First-principles data

| Crystal | Symmetry | Case | observed | Theory | Result |
|---|---|---|---|---|---|
| Ge3Si3N8 | P-6 | In substituting for Ge, 1 in 6 | - | GGA-PBEsol | unit cell dimension a 7.914 Å; unit-cell edge length c 3.023 Å; mean dopant–neighbour distance over the 4 closest atoms 2.033 Å; relative change in volume per atom 3.394 % |
| NbWMo2S8 | P-6m2 | - | - | PBE+D3(BJ) | unit cell dimension a 3.188 Å; unit-cell edge length c 24.07 Å |
| 24R-silicon carbide | - | C-site N (site 7 of 8), x_N = 12.5% | - | GGA-PBEsol | unit cell dimension a 3.079 Å; unit-cell edge length c 59.82 Å; mean dopant–neighbour distance over the 4 closest atoms 1.870 Å; relative change in volume per atom -1.153 % |
| Zr5Al2C3 | R-3m | Al-site Sn, x_Sn = 25% | - | GGA-PBEsol | unit cell dimension a 3.313 Å; unit-cell edge length c 51.47 Å; mean dopant–neighbour distance over the 12 closest atoms 3.201 Å; relative change in volume per atom 0.707 % |
| Zn3SSe2 | P3m1 | Se-site Br (site 1 of 2), 1/8 substitution | - | GGA-PBE | unit cell dimension a 4.018 Å; unit-cell edge length c 9.905 Å; mean dopant–neighbour distance over the 4 closest atoms 2.702 Å; relative change in volume per atom 3.294 % |
| InAlAsSb | R3m | Se substituting for As, 14.3% Se | - | GGA-PBE | unit cell dimension a 3.937 Å; unit-cell edge length c 21.46 Å; mean dopant–neighbour distance over the 6 closest atoms 2.861 Å; relative change in volume per atom 0.496 % |
| marcasite-type ruthenium diphosphide | Pnnm | - | a = 5.117, b = 5.891, c = 2.871 Å (diffraction, on the paper's own axes), density = 6.256 g/cm³ (loellingite, 298 K) | GGA-PBEsol | unit cell dimension a 5.103 Å; b lattice parameter 5.869 Å; unit-cell edge length c 2.862 Å; density ρ 6.317 g cm⁻³; avg. NN distance rNN 2.271 Å; average distance from Ru to its 6 nearest neighbors 2.353 Å |
| ScGe2SbTe5 | P3m1 | Te-site Cl (next to 6 Ge), x_Cl = 5% | - | r2SCAN+rVV10 | unit cell dimension a 4.204 Å; unit-cell edge length c 17.11 Å; mean dopant–neighbour distance over the 6 closest atoms 3.035 Å; relative change in volume per atom 0.114 % |
| Ti2CN | R-3m | - | - | GGA-PBE | unit cell dimension a 3.031 Å; unit-cell edge length c 14.90 Å; density ρ 5.116 g cm⁻³; avg. NN distance rNN 2.143 Å; shortest interatomic distance 2.139 Å |
| BaMg2Sb2 | P-3m1 | - | a = 4.77, c = 8.1 Å (diffraction), density = 4.47 g/cm³ (Al2CaSi2 type, X-ray density) | GGA-PBE | unit cell dimension a 4.821 Å; unit-cell edge length c 8.213 Å; density ρ 4.315 g cm⁻³; avg. NN distance rNN 3.045 Å; shortest interatomic distance 2.919 Å |
| TaWS2Se2 | P3m1 | Ta-site Sc, 1/4 substitution | - | PBE+D3(BJ) | unit cell dimension a 3.313 Å; unit-cell edge length c 12.39 Å; mean dopant–neighbour distance over the 6 closest atoms 2.576 Å; relative change in volume per atom 1.423 % |
| α-bismuth ferrite | - | O-site P, 1/18 substitution | - | r2SCAN meta-GGA | unit cell dimension a 5.612 Å; unit-cell edge length c 14.33 Å; average distance from the dopant site to its nearest neighbor 2.253 Å; relative change in volume per atom 4.868 % |
| hexagonal gadolinium oxide | - | - | - | GGA-PBEsol | unit cell dimension a 3.702 Å; unit-cell edge length c 5.835 Å |
| FePtNi6 | Fm-3m | Au substituting for Pt, 1 in 4 | - | GGA-PBEsol | unit cell dimension a 7.108 Å; mean dopant–neighbour distance over the 12 closest atoms 2.535 Å; relative change in volume per atom 0.438 % |
| PtNiSi2 | - | thin (010)-oriented layer, ~12 Å thick, indexed on the ordered crystal's axes | - | GGA-PBE | unit cell dimension a 3.478 Å; b lattice parameter 5.407 Å; avg. NN distance rNN 2.336 Å; z_max − z_min of the atomic positions 10.42 Å |
| BiSb3 | R3m | - | - | GGA-PBEsol | unit cell dimension a 4.377 Å; unit-cell edge length c 22.47 Å; density ρ 7.674 g cm⁻³; avg. NN distance rNN 2.968 Å; shortest interatomic distance 2.942 Å |
| ReMoO6 | P4mm | - | - | GGA-PBE | unit cell dimension a 5.344 Å; unit-cell edge length c 3.851 Å |
| Li2NaAgS2 | P-4m2 | - | - | GGA-PBE | unit cell dimension a 4.332 Å; unit-cell edge length c 6.059 Å |
| PbSi5C6 | P3m1 | - | - | GGA-PBEsol | unit cell dimension a 3.175 Å; unit-cell edge length c 15.76 Å |
| ordered Cd0.5Zn0.5Te | R3m | - | - | GGA-PBE | unit cell dimension a 4.519 Å; unit-cell edge length c 22.27 Å |
| Ba3Mo2O7 | I4/mmm | - | - | GGA-PBEsol | unit cell dimension a 4.029 Å; unit-cell edge length c 21.31 Å |
| InGaPAs | P3m1 | - | - | GGA-PBE | unit cell dimension a 4.129 Å; unit-cell edge length c 6.797 Å; density ρ 4.806 g cm⁻³; avg. NN distance rNN 2.465 Å; shortest interatomic distance 2.394 Å |
| reidite (zirconium silicate) | - | O-site N, x_N = 3.12% | - | GGA-PBEsol | unit cell dimension a 4.741 Å; unit-cell edge length c 10.48 Å; average distance from the dopant site to its nearest neighbor 1.731 Å; relative change in volume per atom 0.421 % |
| indium antimonide | - | - | a = 6.479 Å (cubic), density = 5.76 g/cm³ (single crystal) | GGA-PBEsol | unit cell dimension a 6.497 Å; density ρ 5.730 g cm⁻³; avg. NN distance rNN 2.813 Å; shortest interatomic distance 2.813 Å |